Within PBE+D3(BJ), trigonal hafnium tantalum titanium selenide Hf₂Ta₂TiSe₁₀ (space group P3m1) ((0001) plane strained biaxially by +1%) is found to have an a-axis lattice constant of 3.593 Å, a unit-cell edge length c of 30.11 Å, a mass per unit volume of 7.676 g/cm3, an average nearest-neighbor distance ⟨d_NN⟩ of 2.619 Å, a smallest first-neighbour distance of tantalum of 2.622 Å and a maximum first-shell bond length around tantalum of 2.624 Å.
Within LDA, rutile NbO2 (space group P42/mnm) is found to have a volume per atom of 11.4 A^3/atom. Measurements on NbO2 (I41/a) find a volume of 11.69 Å³/atom (diffraction).